Computed values

FeCo2, (001) surface slab, about 8 Å thick ({0001} on the underlying hexagonal axes), with Ru for the outermost Fe; WC; density of states N(E) averaged over approximately EF ± 0.2 eV: 1.157 states/eV per atom; spin polarization ratio near the Fermi energy: 0.46 %; largest single-site spin moment (m_max): 2.203 μ_B
delta′-Ti2N in I41/amd, tetragonal; GGA-PBEsol; average volume per atom: 12.3 A^3/atom [measured: volume 12.58 Å³/atom (diffraction)]
ZnCdGeSiO6 in R3, rhombohedral; GGA-PBE; E_form: -1.73 eV atom⁻¹
zircon-type HfSiO4 (110), 4.7 Å film; HSE06@PBE; EA: 3.32 eV
Pb2ZrTiO6 in Pmm2, orthorhombic; RPBE (remark: doubtful: it relaxed to a cell whose proportions differ from the given one's by over 8%); E_form: -2.29 eV atom⁻¹
TiPBr in P3m1, sheet, 1 layer; rVV10; energy of cleavage: 0.40 J/m2
NiCu in P4/nmm, tetragonal; MEAM (force field); average volume per atom: 11.3 A^3/atom
cubic GaN; DFT-LDA; average volume per atom: 11.2 A^3/atom [measured: GaN (P63mc): volume 11.52 Å³/atom (diffraction)]
rock-salt ScP in Fm-3m, (110) surface, 11.3 Å film; DFT-LDA; density of states N(E) averaged over approximately EF ± 0.2 eV: 0.241 states/eV per atom
MgTiSnO5 in Cmc21; DFT-LDA; theoretical density: 4.720 g/cc; mean distance to the closest neighbouring atom: 1.928 angstrom; a-axis length: 3.807 angstrom; b-axis length: 9.955 angstrom; unit-cell parameter c: 10.06 angstrom; average distance d_avg from Ti to the 6 nearest atoms: 1.971 angstrom
Sn2Ge2SeTe3 in Cm, (010) surface, 4.3 Å film; RPBE; IP: 4.42 eV
Ag2BrI (11-20) in R3m, rhombohedral, 4.5 Å film; GGA-PBEsol; EA: 3.45 eV